Computed values

According to rev-vdW-DF2, GaIn3N2Sb2 (No. 6) has a mass density of 6.651 g/cm³, a ⟨dNN⟩ of 2.282 Å, a cell parameter a of 5.876 Å, a lattice constant b of 3.269 Å, a c lattice constant of 8.917 Å and a conventional unit-cell parameter β of 91.56 °. At the LAK level, AlPd2Pt (No. 123) shows a heat of formation of -0.6 eV per atom. According to r2SCAN meta-GGA, chalcopyrite AuInS2 has a cell volume per atom of 24 Å³/atom. At the r2SCAN meta-GGA level, IrK4S4 (No. 12) (remark: not the ground state) shows a cell volume per atom of 29 Å³/atom. At the HSE06 hybrid DFT level, PSiTe2Y4 (No. 74) shows a calculated Eg of 0.0 eV. At the PBEsol+SOC level, Al4CeIrSn2 (No. 123) (remark: doubtful: the average over energy may be far from the value at the Fermi level itself, and can even change the other way) shows a density of states N(E) averaged over approximately EF ± 0.2 eV of 1.329 states/eV per atom. At the r2SCAN meta-GGA level, AlCl4Hg2Tl (No. 8) shows a me* of 0.76 m₀. According to HSE06 hybrid DFT, Ca3N2 (calcium nitride) (No. 194) has a calculated Eg of 1.6 eV. In experiments on Ca3N2 (α, anti-bixbyite, Ia-3), the band gap is 1.55 eV. At the PET-MAD-S 1.6 (machine-learned potential) level, C2Cr3MoNb (No. 8) (uniaxial strain ∥ [001]: +1%) shows a cell volume per atom of 11 Å³/atom. According to r2SCAN meta-GGA, ClO4Sb2Y (No. 123) has a hole conductivity effective mass (directional harmonic mean) of 0.786 m₀, a VRH shear modulus G of 46.28 GPa, a polycrystalline Young's modulus (Hill) of 117.5 GPa, a second-order elastic constant C11 of 197.7 GPa and a second-order elastic constant C12 of 107.4 GPa. At the MACE-MPA-0 (machine-learned potential) level, Fe4Ni2PdPt (No. 65) (remark: without LO-TO splitting) shows a highest phonon wavenumber at q = 0 (without LO–TO splitting) of 226 cm-1. According to r2SCAN meta-GGA, Mo3ReSn4W4 (No. 38) (+0.75% (100) biaxial strain) has a cell volume per atom of 19 Å³/atom. At the vdW-DF-cx level, PdAg2Sn4 (C2/m) (remark: doubtful: it includes the strain energy of another functional's geometry) shows a heat of formation of -0.2 eV per atom. According to DFT (PBEsol), Ag2Ba2Bi2S3Se3 (No. 6) has a calculated Eg of 0.9 eV. At the r2SCAN meta-GGA level, As4BiLa5 (No. 166) shows a cell parameter a of 4.432 Å, a c lattice constant of 54.73 Å, a mass density of 6.438 g/cm³ and a ⟨dNN⟩ of 3.120 Å. At the r2SCAN+D3(BJ)-ATM+SOC level, C2H6Zn (No. 14) (remark: doubtful) shows a hole conductivity effective mass (directional harmonic mean) of 2.545 m₀. At the r2SCAN+D3(BJ) level, C3H9ClSi (P21/m) (at 8 GPa) shows a cell volume per atom of 8 Å³/atom. Measurements on C3H9ClSi (P21/m) at ambient pressure find a volume of 11.72 Å³/atom (157 K, diffraction). At the DFT (PBEsol) level, N2Se2Sr5 (No. 12) (at 6 GPa) shows a me* of 0.25 m₀. At the r2SCAN meta-GGA level, Na2MgSnS4 (I-42m) (remark: without LO-TO splitting) shows a highest phonon wavenumber at q = 0 (without LO–TO splitting) of 384 cm-1. At the GAM level, C8H9NOTe (No. 2) (at 1.5 GPa) (remark: doubtful) shows a hole conductivity effective mass (directional harmonic mean) of 3.219 m₀. According to PBEsol+D3(BJ), rocksalt sodium fluoride (No. 225) (+0.8% (001) biaxial strain) has a hole conductivity effective mass (directional harmonic mean) of 2.298 m₀, a strain energy Es of 0.326 meV/atom and an average in-plane stress (tensile positive) of 1.074 GPa. At the DFT (PBEsol) level, Cd8Mg (No. 139) shows a density of states N(E) averaged over approximately EF ± 0.2 eV of 0.355 states/eV per atom. According to mBEEF, FeAu5Ag2 (I4/mmm) (remark: doubtful: it includes the strain energy of another functional's geometry) has a heat of formation of 0.0 eV per atom. At the rev-vdW-DF2 level, BrH2I3Y2 (No. 187) (P3m1 chemical order, 15% hetero-pairs) shows a heat of formation of -1.5 eV per atom.